First-principles data

[DFT-PBEsol] TiP2S6 [Fdd2]: average volume per atom = 25.8 Å3/atom [expt.: volume = 24.13 Å³/atom (diffraction)]
[PET-OMat-S+D3(BJ) (machine-learned potential)] Ga5Al3Se8 [P3m1]: average volume per atom = 24.5 Å3/atom
[DFT-PBEsol] Li5SbO [F-43m], constrained to the Li5BiO lattice: wavenumber of the lowest-lying optical phonon at the Brillouin zone centre (negative if imaginary) = -77.41 1/cm
[PET-OMat-S (machine-learned potential)] CoGaSn [I4mm]: wavenumber of the lowest-lying optical phonon at the Brillouin zone centre (negative if imaginary) = 56.27 1/cm
[MACE-MPA-0 (machine-learned potential)] FeNiO2 [P4/mmm]: wavenumber of the lowest-lying optical phonon at the Brillouin zone centre (negative if imaginary) = 152.6 1/cm
[DFT-PBEsol] Ti3Ta3Al2C4 [P-3m1]: bulk elastic modulus = 198 GPa
[rigid-ion Morse (force field)] Si3GeO8 [Pmmm], +0.5% [100] uniaxial strain: average volume per atom = 8.6 Å3/atom
[PBE+D3(BJ)] V2SSe2 [P-3m1], at a pressure of 3 GPa: electronic density of states near the Fermi level (within about 0.2 eV) = 0.727 states/eV per atom, highest spin magnetic moment among all atomic sites = 0.000 μ_B